First-principles data

DFT (r2SCAN) run on SrZnO2 (Pnma) finished: electronic permittivity = 3.88, lowest optical vibration at Γ = 42 cm⁻¹, highest vibration at Γ, with the longitudinal shift = 655 cm⁻¹
DFT (r2SCAN) run on InTi3 (Pm-3m) finished: volume = 18.7 Å³ per atom
DFT (r2SCAN) run on Pb2MgH (P-3m1) finished: theoretical band gap = 0.00 eV
hybrid DFT (HSE06) run on RbF2 (I4/mmm) finished: net moment = 0.00 μB per atom
DFT (r2SCAN) run on Cr3ScSe4S2 (P-1) finished: largest atomic moment = 2.88 μB, magnetisation = 0.51 T, lead of parallel spins over the best other order = 14 meV per magnetic atom
DFT (PBE) run on HgSr5Ge2 (I4/mcm) finished: lowest plasma frequency of any direction = 1.27 eV, highest plasma frequency of any direction = 1.41 eV, root-mean-square Fermi velocity = 1.73 10⁵ m/s, resistivity times mean free path = 50.8 10⁻¹⁶ Ω m², resistivity times mean free path, along the best axis = 50.5 10⁻¹⁶ Ω m², resistivity times mean free path, along the worst axis = 51.0 10⁻¹⁶ Ω m²
r2SCAN, quasi-harmonic to first order run on zincblende BeSe finished: mean linear thermal expansion at 300 K by r2SCAN = 7.7 10⁻⁶/K, mean linear thermal expansion from 300 to 1000 K by r2SCAN = 9.6 10⁻⁶/K, mean Grüneisen parameter at 300 K by r2SCAN = 0.94, thermal pressure coefficient at 300 K by r2SCAN = 1.79 MPa/K
DFT (r2SCAN) run on TlSbO3 (R-3) finished: theoretical Kane energy of the transition across the least direct gap = 1.86 eV, theoretical height of the onset of absorption above the band gap = 0.05 eV
DFT (r2SCAN) run on LuAgSe2 (R-3m) finished: least direct gap in r2SCAN, from whose bands the model starts = 2.63 eV
vdW-DF-cx run on NbSCl (R3m) finished: net moment = 0.00 μB per atom
r2SCAN+rVV10 run on Sn2Ba (P-3m1) finished: volume = 35.2 Å³ per atom [lab value: volume = 34.65 Å³/atom (293 K, diffraction)]
DFT (r2SCAN) run on Pt2MnMo (P4/mmm) finished: density = 15.03 g/cm³, energy above competing phases = 40 meV/atom, cohesive energy = 5.57 eV/atom, states at Fermi level = 0.38 per eV per atom